Formula; Symmetry; Method; Shear modulus [GPa]; Young's modulus [GPa]; expt.
In31CrP32; Cmm2; r²SCAN+rVV10; 27; 71; -
m-hafnium oxide; -; DFT (LDA); 106; 271; shear modulus 109.2 GPa (powder, sonic resonance at room temperature), Young's modulus 240 GPa (monoclinic, 298 K)